Computed values

r²SCAN run on Cu10Zn (space group C2/m) finished: volume = 12 Å3/atom
r²SCAN run on AlB2-type MnB2 (space group P6/mmm) finished: B0 = 196 GPa; vs measured: bulk modulus 169.9 GPa (powder, X-ray diffraction in a diamond anvil cell)